At the HSE06 hybrid DFT level, ScCo2Ga2 in I4/mmm (remark: doubtful: it includes the strain energy of another functional's geometry) shows an energy of formation of -0.12 eV per atom.

According to SevenNet-0 (machine-learned potential), W2Co5Ir5 in Pmma (2 + 2 superlattice) has an energy of formation of -0.08 eV per atom.

At the PET-OMAD-S (machine-learned potential) level, NbVRe2B4 in Amm2 shows an energy of formation of -0.56 eV per atom.

According to r2SCAN meta-GGA, full-Heusler FeCo2Ga has an energy of formation of -0.28 eV per atom. In the lab, it shows a formation enthalpy of -103.2 kJ/mol (powder, 298 K, high-temperature direct synthesis calorimetry).

According to GGA-PBEsol, 2H-AuAlO2 in P63/mmc has an energy of formation of -1.69 eV per atom.

At the rMS-RPBEl level, HfVSe2S2 in P3m1 (4/4 SL) (remark: doubtful: it includes the strain energy of another functional's geometry) shows an energy of formation of -0.98 eV per atom.

At the GGA-PBEsol level, U2AsPS2 in P4/nmm (1/1 SL) shows an energy of formation of -1.16 eV per atom.

At the SG4 level, rocksalt stannous telluride shows an energy of formation of -0.31 eV per atom. As measured, it has a formation enthalpy of -60.67 kJ/mol.

According to PET-OMAD-S (machine-learned potential), LaCd3 in Fm-3m has an energy of formation of -0.25 eV per atom.

At the r2SCAN meta-GGA level, Mn2Mo2Fe in P4/n (2/2 SL) (remark: doubtful: it includes the strain energy of another functional's geometry) shows an energy of formation of 0.26 eV per atom.

At the r²SCAN+SOC level, Cu4SnGeS2Te4 in Pmm2 (1/1 SL) (remark: doubtful: it includes the strain energy of another functional's geometry) shows an energy of formation of -0.20 eV per atom.

According to AM05, VW3 in Immm (remark: doubtful: it includes the strain energy of another functional's geometry) has an energy of formation of -0.07 eV per atom.